r2SCAN, at 300 K with vibrations predicts that L12 Ni3Ge has a volume at 300 K with vibrations by r2SCAN of 11.16 Å³ per atom.

r2SCAN, at 300 K with vibrations predicts that Hf2TiTaAl3 in P6mm has a volume at 300 K with vibrations by r2SCAN of 17.76 Å³ per atom.

r2SCAN, at 300 K with vibrations predicts that calcite LuBO3 has a volume at 300 K with vibrations by r2SCAN of 11.35 Å³ per atom. In the lab, it shows a volume of 11.31 Å³/atom (diffraction).

r2SCAN, at 300 K with vibrations gives ZrSn3O8 in P2/c a volume at 300 K with vibrations by r2SCAN of 12.13 Å³ per atom.

r2SCAN, at 300 K with vibrations gives Cu4Cd2Zn in R-3 a volume at 300 K with vibrations by r2SCAN of 14.62 Å³ per atom.

r2SCAN, at 300 K with vibrations gives ScSbO4 in I41md a volume at 300 K with vibrations by r2SCAN of 11.94 Å³ per atom.

r2SCAN, at 300 K with vibrations predicts that SrBeSi in P63/mmc has a volume at 300 K with vibrations by r2SCAN of 21.93 Å³ per atom.

r2SCAN, at 300 K with vibrations gives CrZrV2O6 in Ibca a volume at 300 K with vibrations by r2SCAN of 11.15 Å³ per atom.

r2SCAN, at 300 K with vibrations predicts that V3Cr3GaGe in Ia-3 has a volume at 300 K with vibrations by r2SCAN of 13.56 Å³ per atom.

r2SCAN, at 300 K with vibrations gives Ag4Zn in Pnma a volume at 300 K with vibrations by r2SCAN of 16.96 Å³ per atom.

r2SCAN, at 300 K with vibrations predicts that LiNi3 in Imm2 has a volume at 300 K with vibrations by r2SCAN of 10.70 Å³ per atom.

r2SCAN, at 300 K with vibrations gives La2Be2SiO7 in P-421m a volume at 300 K with vibrations by r2SCAN of 11.93 Å³ per atom.

r2SCAN, at 300 K with vibrations predicts that RbSrBi in Pnma has a volume at 300 K with vibrations by r2SCAN of 45.04 Å³ per atom.

r2SCAN, at 300 K with vibrations gives CoBO3 in R-3c a volume at 300 K with vibrations by r2SCAN of 7.89 Å³ per atom.

r2SCAN, at 300 K with vibrations predicts that FeAlN2 in P-4m2 has a volume at 300 K with vibrations by r2SCAN of 10.80 Å³ per atom.

r2SCAN, at 300 K with vibrations predicts that TiTa3Al3 in P-6m2 has a volume at 300 K with vibrations by r2SCAN of 16.67 Å³ per atom.

r2SCAN, at 300 K with vibrations predicts that Sc2NiOs3 in R-3m has a volume at 300 K with vibrations by r2SCAN of 15.89 Å³ per atom.

r2SCAN, at 300 K with vibrations gives Nd4Zn12PbSnGe4 in Pmm2 a volume at 300 K with vibrations by r2SCAN of 20.05 Å³ per atom.

r2SCAN, at 300 K with vibrations predicts that MgSc2S4 in Fd-3m has a volume at 300 K with vibrations by r2SCAN of 21.84 Å³ per atom. Measurements on it find a volume of 21.43 Å³/atom (diffraction).

r2SCAN, at 300 K with vibrations gives Li2Ni5TiO8 in Immm a volume at 300 K with vibrations by r2SCAN of 9.05 Å³ per atom.

r2SCAN, at 300 K with vibrations gives CaB2C14 in Cmm2 a volume at 300 K with vibrations by r2SCAN of 11.40 Å³ per atom.

r2SCAN, at 300 K with vibrations predicts that Fe7Ga in Im-3m has a volume at 300 K with vibrations by r2SCAN of 12.06 Å³ per atom.

r2SCAN, at 300 K with vibrations gives MgNi2Ge in Fm-3m a volume at 300 K with vibrations by r2SCAN of 12.71 Å³ per atom.

r2SCAN, at 300 K with vibrations gives BN in Amm2 a volume at 300 K with vibrations by r2SCAN of 8.04 Å³ per atom. Experimentally, BN (F-43m) has a volume of 5.91 Å³/atom (diffraction).